First-principles data

Crystal & Symmetry & Case & Functional & Remark & Result & experiment \\
\hline
GaAlN2 & R-3m & +1.6% uniaxial strain along [0001], other dimensions held & DFT-PBEsol & - & calculated direct band gap 2.692 eV & - \\
ordered ZnSe0.5Te0.5 & P-4m2 & -2.4% (001) biaxial strain & PBEsol on HSE06 bands + spin-orbit coupling & - & direction-averaged μe at 300 K 875.4 cm2/V·s; average electron mobility in the strained plane at 300 K 854.8 cm2/V·s; electron mobility μ⊥ (perpendicular to the strained plane, T = 300 K) 916.6 cm2/V·s; Tr(μh)/3 at T = 300 K 239.4 cm2/V·s; average hole drift mobility in the plane of strain at 300 K 283.4 cm2/V·s; component of the hole mobility tensor normal to the strained plane at 300 K 151.6 cm2/V·s & - \\
tetragonal lead titanium oxide & P4mm & under an applied pressure of 4 GPa & DFT-PBEsol & without LO-TO splitting & ω_max(Γ) 602 1/cm & PbTiO3 (tetragonal perovskite, P4mm) at ambient pressure: highest zone-centre phonon = 626.8 cm⁻¹ (ceramic, 300 K, unpolarised Raman) \\
famatinite Cu3SbS4 & I-42m & - & DFT-PBE & - & N(E) within ~0.2 eV of EF 0.289 states/eV per atom & - \\